First-principles data

## Pb3Sn2Se2Te3 (Imm2, orthorhombic)
DFT-LDA results
remark: doubtful: it includes the strain energy of another functional's geometry
enthalpy of formation: -0.37 eV atom⁻¹

## Nb2MoVS8 (Pmm2)
rVV10 results
enthalpy of formation: -1.06 eV atom⁻¹

## Zn2GdSiGe (P4/nmm, tetragonal)
DFT (r2SCAN) results
remark: doubtful: it includes the strain energy of another functional's geometry
enthalpy of formation: -0.37 eV atom⁻¹

## InAl2B2BiSb4 (Imm2, orthorhombic)
DFT (PBEsol) results
enthalpy of formation: 0.27 eV atom⁻¹

## InV3N (Pm-3m, cubic)
DFT (r2SCAN) results
enthalpy of formation: -0.52 eV atom⁻¹

## Co2NbGe (Fm-3m, cubic)
hybrid DFT (HSE06) results
remark: doubtful: it includes the strain energy of another functional's geometry
enthalpy of formation: -0.35 eV atom⁻¹

## Sn3AuNi3 (Cm, monoclinic)
MACE-MPA-0 (machine-learned potential) results
enthalpy of formation: -0.15 eV atom⁻¹

## BaCa3Zn2N2As2 (Pm)
hybrid DFT (HSE06) results
enthalpy of formation: -0.90 eV atom⁻¹

## Ag2PdPtFe6 (P4mm, tetragonal)
hybrid DFT (HSE06) results
enthalpy of formation: -0.08 eV atom⁻¹

## C3H3ClN2O3 (P2_1/m, monoclinic)
r2SCAN+D3(BJ) results
enthalpy of formation: -0.14 eV atom⁻¹

## Ga2HgRhSr (P4/mmm, tetragonal)
hybrid DFT (HSE06) results
remark: doubtful: it includes the strain energy of another functional's geometry
enthalpy of formation: -0.49 eV atom⁻¹

## RuTi4 (R-3m, rhombohedral)
DFT (r2SCAN) results
enthalpy of formation: -0.36 eV atom⁻¹

## AlB2-type ScB2 (P6/mmm, hexagonal)
DFT (PBEsol) results
enthalpy of formation: -0.89 eV atom⁻¹
measured: formation enthalpy -307 kJ/mol (298 K, solute-solvent drop calorimetry)

## NbTl2CsS4 (I-42m, tetragonal)
DFT (r2SCAN) results
enthalpy of formation: -1.03 eV atom⁻¹

## Al2In2P3Sb (R3m, rhombohedral)
DFT-LDA results
remark: doubtful: it includes the strain energy of another functional's geometry
enthalpy of formation: -0.25 eV atom⁻¹

## Ni4Hf3Ge4 (Immm, orthorhombic)
DFT (PBEsol) results
enthalpy of formation: -0.74 eV atom⁻¹

## Se2F (C2/m, monoclinic)
SevenNet-l3i5+D3(BJ) (machine-learned potential) results
enthalpy of formation: -0.60 eV atom⁻¹

## Co2MnPd (P4/nmm)
DFT (r2SCAN) results
remark: doubtful
enthalpy of formation: -0.10 eV atom⁻¹

## Ti4Ag (R-3m, rhombohedral)
hybrid DFT (HSE06) results
remark: doubtful: it includes the strain energy of another functional's geometry
enthalpy of formation: 0.09 eV atom⁻¹

## Sb2Te3 (I4_1md, tetragonal)
DFT (PBEsol) results
enthalpy of formation: 0.11 eV atom⁻¹
measured: Sb2Te3 (trigonal, R-3m): formation enthalpy -57 kJ/mol

## IrNi3Ag4 (R3m)
PET-OMat-S (machine-learned potential) results
enthalpy of formation: 0.25 eV atom⁻¹

## SnMo2Se2Te4 (P3m1)
r2SCAN+rVV10 results
enthalpy of formation: -0.23 eV atom⁻¹

## WCr3 (Immm, orthorhombic)
r2SCAN-L results
remark: doubtful: it includes the strain energy of another functional's geometry
enthalpy of formation: 0.13 eV atom⁻¹

## In2ZnPdIr2Nb3 (Amm2, orthorhombic)
DFT-LDA results
remark: doubtful: it includes the strain energy of another functional's geometry
enthalpy of formation: -0.34 eV atom⁻¹

## Na2InBiBr6 (R3)
DFT (r2SCAN) results
enthalpy of formation: -1.31 eV atom⁻¹

## CdPb4Se2Te3 (R3m, rhombohedral)
DFT (PBEsol) results
enthalpy of formation: -0.24 eV atom⁻¹

## In7Ge5 (Pmm2, orthorhombic)
hybrid DFT (HSE06) results
remark: doubtful: it includes the strain energy of another functional's geometry
enthalpy of formation: 0.21 eV atom⁻¹

## MoV2Ti (Immm, orthorhombic)
hybrid DFT (HSE06) results
enthalpy of formation: -0.03 eV atom⁻¹

## Pd4OsSc5 (P4/mmm, tetragonal)
r2SCAN+rVV10 results
enthalpy of formation: -0.86 eV atom⁻¹

## Cd6SSe2Te3 (C2/m, monoclinic)
DFT (r2SCAN) results
enthalpy of formation: -0.50 eV atom⁻¹

## SrWNiAs2 (I-4m2)
hybrid DFT (HSE06) results
remark: doubtful: it includes the strain energy of another functional's geometry
enthalpy of formation: -0.46 eV atom⁻¹

## BaHTeI (P6_3mc, hexagonal)
PBEsol+D3(BJ) results
remark: doubtful: it includes the strain energy of another functional's geometry
enthalpy of formation: -1.08 eV atom⁻¹